With r2SCAN, we obtain for cubic NbMo (Pm-3m, #221) a formation enthalpy of -0.13 eV per atom.
With r2SCAN, we obtain for orthorhombic Nb5Bi (Cmmm, #65) a spectral width of the hyperbolic region of 0.00 eV, a chroma C* of 4, a CIE 1976 lightness (L*) of 79, a colour coordinate a* of 2, a yellowness (b*) of 4 and a lowest plasma energy ħω_p over all polarisations of 3.05 eV.
Calculations on chalcopyrite CdSnP2 (I-42d) with strained cells' levels (r2SCAN, without spin-orbit coupling) yield a CBM deformation potential E_def of 6.1 eV.
With Boltzmann equation in r2SCAN, we obtain for orthorhombic SrCdGa4O8 (Imm2, #44) a r2SCAN BTE coherent share of κ_lat at 300 K of 35.44 %, a κph anisotropy (most conductive over least conductive direction) at T = 300 K in r2SCAN of 1.19, a κ_lat along the lowest-conductivity axis (T = 300 K, r²SCAN) of 1.24 W/mK, a mean fractional phonon linewidth ⟨Γ/ω⟩ at T = 300 K from r²SCAN of 7.5 % and an average lattice thermal conductivity at 300 K from the Boltzmann transport equation with r2SCAN of 1.39 W/mK.
With r2SCAN with spin-orbit coupling, we obtain for tetragonal Ca4Au3Sb (I4/mmm, #139) a r2SCAN+SOC band gap of 0.00 eV.
With derived from AMSET without the carriers' screening of phonons (r2SCAN's bands fitted to HSE06's, with spin-orbit coupling), and from the phonons' Boltzmann equation (r2SCAN), we obtain for rhombohedral ordered Ga0.5Al0.5As0.5P0.5 (R3m, #160) (temperature: 600, bands: hse06, carriers: holes, doping: 19) a maximum p-type thermoelectric figure of merit at 600 K (κL scaled from 300 K) of 0.052.
Calculations on tetragonal Mn2TiO4 (P4322, #95) with r2SCAN+U yield a V/N of 11.7 Å^3/atom. In experiments on it, the volume is 11.64 Å³/atom (diffraction).
Calculations on orthorhombic Ti3Sn with r2SCAN+rVV10, for the best-conducting or the mean polarisation (remark: above a zero of ε1 at 0.14 eV that is too damped to count) yield a first plasmon energy Ep (best-conducting or mean polarisation) of 16.93 eV.
With r2SCAN's bands fitted to HSE06's (with spin-orbit coupling), we obtain for tetragonal Ag2BeSiTe4 (I-4, #82) an Eg used (HSE06+SOC) of 1.60 eV.
With r2SCAN+rVV10, we obtain for Ba2Rh2Sn (C2/c) an intraband plasma frequency for a-axis polarisation of 3.10 eV, an ωp,b of 2.11 eV, a ħω_p,c of 2.58 eV and an ωp (maximum over directions) of 3.33 eV.
With strained cells' stresses (r2SCAN), we obtain for rhombohedral ordered MgTe0.5Se0.5 (R3m, #160) an input longitudinal modulus for the AMSET calculation of 63 GPa.
Calculations on triclinic ordered CuIn0.5Al0.5Se1.5S0.5 (P1, #1) with HSE06 yield a calculated band gap of 1.60 eV.
With r2SCAN, we obtain for tetragonal La2Cu2In (P4/mbm, #127) a density of 7.11 g/cm^3, an energy above the lowest-energy combination of other phases of 2 meV/atom, an energy of cohesion of 3.98 eV per atom and a DOS at the Fermi level of 0.69 per eV per atom.
With r2SCAN+U, we obtain for a (11-20)-oriented surface of LN-type ZnTiO3 a γ_surf of 1.37 J m-2.
Calculations on Dy3CuO (Cmcm) with isotropic Eliashberg theory in r2SCAN yield a Tc (isotropic Migdal–Eliashberg) of 0.3 K.
With r2SCAN, we obtain for hexagonal Sc4InN3 (P63/mmc, #194) a formation enthalpy of -1.78 eV per atom.
Calculations on tetragonal Na2HgO2 (I4/mmm, #139) with r2SCAN with spin-orbit coupling yield a Rashba character of the spin texture around the conduction band minimum in r²SCAN of 0.00 % and a ΔE_valley (VBM, r2SCAN) of 0.000 meV.
With r2SCAN+rVV10, we obtain for rhombohedral ordered MgTe0.5S0.5 (R3m, #160) a density of 3.14 g/cm^3, an energy above the lowest-energy combination of other phases of 97 meV/atom and an energy of cohesion of 3.57 eV per atom.
Calculations on orthorhombic Sc3HfSi8 (Pmm2, #25) with r2SCAN yield a calculated band gap of 0.00 eV.
With r2SCANh, we obtain for monoclinic LiNb10O18 (P21/c, #14) a calculated band gap of 0.00 eV.
Calculations on monoclinic MgZn2Te3 (Cc, #9) with r2SCAN+rVV10 yield a BTE-calculated LTC along the a axis at 300 K using r2SCAN of 12.14 W/mK, a lattice thermal conductivity along the b axis at 300 K (BTE, r2SCAN) of 11.35 W/mK, a c-axis lattice thermal conductivity at 300 K from the Boltzmann transport equation with r2SCAN of 12.58 W/mK, a Λ50 at 300 K (phonon BTE, r2SCAN) of 382.1 nm, a r2SCAN-BTE orientationally averaged lattice thermal conductivity at 300 K in the isotopically pure limit of 12.28 W/mK and a fractional four-phonon contribution to the inverse lifetime of heat-carrying phonons at 300 K from Boltzmann transport theory at the r2SCAN level of 21.5 %.
Calculations on trigonal Li6MgPb2 (P-3m1, #164) with r2SCAN yield a density of 4.73 g/cm^3, an energy above the lowest-energy combination of other phases of 24 meV/atom, an energy of cohesion of 2.20 eV per atom and a DOS at the Fermi level of 0.18 per eV per atom.
Calculations on orthorhombic BaLaCuS3 (Pnma, #62) with r2SCAN with the gap of HSE06, with independent particles yield a film extinction coefficient at 193 nm of 1.39 and a film RI at 193 nm of 2.48.
Calculations on CuMnGaS3 (I-42d) with r2SCAN yield a total magnetic moment per atom of 0.00 μB/atom.
Calculations on monoclinic AcAgSe2 (P21/c, #14) with TASK yield a calculated offset of the lowest direct gap above the band gap from the TASK meta-GGA of 0.00 eV.
With Boltzmann equation in r2SCAN+rVV10, with Li's mass set to 52, we obtain for monoclinic LiCrBr4 (P2/c, #13) (temperature: 300, mass of: Li, mass: 52.0) (remark: without scattering by spins) a b-axis lattice thermal conductivity at 300 K (BTE, r2SCAN) with the atomic mass of one element changed of 1.43 W/mK and a phonon thermal conductivity in the c direction at 300 K from the BTE with r2SCAN force constants and one element assigned a different mass of 2.18 W/mK.
Calculations on a (101)-oriented surface of monoclinic Mo5Cr11 (Pm, #6) with r2SCAN+rVV10 yield a γ_surf of 2.99 J m-2.
Calculations on La4GeSe3 (I4/mmm) with r2SCAN yield a density of 6.15 g/cm^3, an energy above the lowest-energy combination of other phases of -4 meV/atom, an energy of cohesion of 5.42 eV per atom and a DOS at the Fermi level of 0.40 per eV per atom.
With r2SCAN, we obtain for L21 Au2HfIn a bulk elastic modulus of 145 GPa.
With r2SCAN+U, we obtain for triclinic AgNi2SeO6 (P1, #1) an elastic shear modulus of 54 GPa and an elastic modulus of 145 GPa.
Calculations on Ti2AlN MAX phase with r2SCAN yield a total magnetic moment per atom of 0.00 μB/atom.
Calculations on rhombohedral PtIrTe3 (R-3m, #166) with r2SCAN+rVV10 yield a density of 10.78 g/cm^3, an energy above the lowest-energy combination of other phases of 50 meV/atom, an energy of cohesion of 4.57 eV per atom and a DOS at the Fermi level of 0.53 per eV per atom.